orthorhombic AlGaNP in No. 25 ((001) in-plane biaxial strain of -0.5%) was studied in PET-MAD-S 1.6 (machine-learned potential), where its atomic volume equals 15 Å³ per atom. orthorhombic CrIn$_2$O$_3$ in No. 62 was studied in PBE+U, where its atomic volume equals 14 Å³ per atom. Within rev-vdW-DF2, rhombohedral Hg$_7$S$_2$Se$_5$ in No. 160 is found to have a formation energy per atom of -0.2 eV per atom. Within CHGNet 0.3.0 (machine-learned potential), MgCdS2 in P3m1 is found to have an atomic volume of 25 Å³ per atom. Cs2IBr in R-3m was studied in PET-MAD-S 1.6+D3(BJ) (machine-learned potential), where its atomic volume equals 52 Å³ per atom. cubic Cu$_4$ScY$_3$ in No. 229 ((001) in-plane biaxial strain of -3%) was studied in PET-MAD-S 1.6 (machine-learned potential), where its strain energy per atom equals 14.60 meV atom⁻¹ and its average in-plane stress (tensile positive) equals -3.965 GPa. Within revPBE+D3(BJ), Rb5AuSe3 in P-62m is found to have a CBM effective mass of 0.29 m0. Within r2SCAN+D3(BJ), rhombohedral GaP in No. 166 (pressure: 12 GPa) is found to have a directional harmonic mean hole mass ⟨1/m$_h$*⟩⁻¹ of 0.254 m0. In the lab, GaP (sphalerite, F-43m) at ambient pressure shows a hole mass of 0.67 m_e. cubic Cd$_3$Se$_4$Zn in No. 215 (in the Cd$_3$ZnS$_4$ lattice) was studied in HSE06@PBE, where its computed bandgap equals 1.9 eV. Within PET-OMAD-S (machine-learned potential), AlTlS2 in P63/mmc is found to have an atomic volume of 20 Å³ per atom. Within PBEsol, monoclinic Ge$_2$Sb$_2$Se$_5$ in No. 8 (biaxially strained by +1.6% in the (010) plane, cell otherwise fixed) is found to have a strain energy per atom of 3.448 meV atom⁻¹ and an average in-plane stress (tensile positive) of 1.327 GPa. orthorhombic NbS$_5$Ta in No. 38 was studied in optB88-vdW, where its D(E) averaged from about 0.2 eV below to about 0.2 eV above E$_F$ equals 0.604 states/eV per atom. Within PBEsol, orthorhombic Fe$_3$Ni$_3$Pt$_2$ in No. 47 (biaxially strained by +1% in the (010) plane, cell otherwise fixed) is found to have a ⟨d$_{NN}$⟩ of 2.583 Å, a min. Pt–1NN distance of 2.580 Å and a longest Pt–X distance (X = first-shell neighbor) of 2.595 Å. hexagonal BN$_2$V in No. 187 was studied in r2SCAN (remark: not the ground state), where its density of states at the Fermi level equals 0.319 states/eV per atom, its mean carrier speed at the Fermi energy equals 2.769 10⁵ m/s, its spin polarization around the Fermi energy equals 71.24 % and its largest on-site spin moment equals 1.073 μ_B. Within PBEsol, SrC2 in C2/c (on the lattice of CaC2) is found to have a ⟨d$_{NN}$⟩ of 1.699 Å and an average Sr-site bond length (10 nearest neighbors) of 2.748 Å. monoclinic GeO$_8$Zn$_7$ in No. 8 was studied in r2SCAN (remark: doubtful: it includes the strain energy of another functional's geometry), where its formation energy per atom equals -1.5 eV per atom. Within r2SCAN, defect chalcopyrite CdGa$_2$Se$_4$ is found to have a wavenumber of the lowest-lying optical phonon at the Brillouin zone centre (negative if imaginary) of 64.15 1/cm. InAl5P6 in Cm was studied in PET-OMat-S (machine-learned potential), where its formation energy per atom equals -0.6 eV per atom. 2H-Se$_2$W ((0001) in-plane biaxial strain of +3.6%) was studied in GFN1-xTB (tight binding), where its wavenumber of the lowest-lying optical phonon at the Brillouin zone centre (negative if imaginary) equals 20.32 1/cm. cubic FHHg in No. 216 was studied in PBE, where its directional harmonic mean hole mass ⟨1/m$_h$*⟩⁻¹ equals 0.808 m0. cubic Hf$_3$N$_4$Ti in No. 221 was studied in PBE, where its formation energy per atom equals -1.7 eV per atom. triclinic FeO$_{18}$P$_6$Ru in No. 2 was studied in PBE+U, where its formation energy per atom equals -2.4 eV per atom. Within HSE06@PBE, Mg5Zn2O7 in C2/m (+4.5% uniaxial strain along [010]) is found to have a computed direct band gap of 5.160 eV. orthorhombic Si$_2$VZr in No. 47 was studied in PET-OMAD-S (machine-learned potential), where its G$_{Hill}$ equals 58.70 GPa, its Hill-averaged Young's modulus equals 154.6 GPa, its Poisson's ratio (Voigt–Reuss–Hill average) equals 0.317, its longitudinal wave speed c$_L$ in a polycrystal equals 6.326 km/s, its transverse elastic wave velocity in the polycrystal equals 3.274 km/s and its Debye temperature Θ$_D$ from the average sound velocity equals 442.1 K. orthorhombic PtSi$_2$Zr in No. 26 (+1% uniaxial strain parallel to [010]) was studied in PBEsol, where its cell length a equals 3.034 Å, its lattice parameter b equals 6.989 Å, its unit cell dimension c equals 6.117 Å, its mass density equals 8.769 g/cc, its ⟨d$_{NN}$⟩ equals 2.550 Å and its min. Si–1NN distance equals 2.453 Å. Fe3CoB4 in Pm was studied in r2SCAN, where its D(E) averaged from about 0.2 eV below to about 0.2 eV above E$_F$ equals 0.591 states/eV per atom, its spin polarization around the Fermi energy equals -38.50 % and its largest on-site spin moment equals 1.720 μ_B. Within PBE, fluorite-type PtSn$_2$ is found to have an atomic volume of 24 Å³ per atom. In experiments on it, the volume is 22.25 Å³/atom (diffraction). Within r2SCAN, cubic LaNaO$_6$Zr$_2$ in No. 225 (remark: doubtful) is found to have a directional harmonic mean hole mass ⟨1/m$_h$*⟩⁻¹ of 1.474 m0. Within PBEsol, tetragonal O$_6$Pb$_2$SnTi in No. 123 (pressure: 4 GPa) is found to have a cell length a of 5.605 Å, a unit cell dimension c of 3.985 Å, a mass density of 8.978 g/cc, a ⟨d$_{NN}$⟩ of 2.124 Å, a min. O–1NN distance of 1.931 Å and a longest O–X distance (X = first-shell neighbor) of 2.033 Å. InGaAs2 in Cm (+1.6% uniaxial strain along [010]) was studied in PBEsol, where its atomic volume equals 26 Å³ per atom. Within PBE, a 2D slab of HfSeTe is found to have an E$_{vac}$ − E$_{VBM}$ of 4.8 eV. CrNb3S6 in P6322 was studied in PBEsol, where its spin polarization around the Fermi energy equals 47.76 % and its largest on-site spin moment equals 2.457 μ_B.